Formula	Space group	Method	Result	experiment
RbScSe2O6	P63mc	optB88-vdW	atomic volume 16.5 Å³/atom	volume 16.57 Å³/atom (298 K, diffraction)
Cs2Hg3S4	Ibam	r2SCAN+rVV10	unit cell dimension a 6.252 Å; unit cell dimension b 11.627 Å; c-axis length 14.379 Å	a = 6.278, b = 11.601, c = 14.431 Å (293 K, diffraction, on the paper's own axes)
fluorite CdF2	Fm-3m	r2SCAN0	computed E_gap 6.49 eV	band gap 8.0 eV (cubic fluorite)
eulytine (Bi4Si3O12)	-	revTPSS	atomic volume 14.4 Å³/atom	volume 14.32 Å³/atom (diffraction)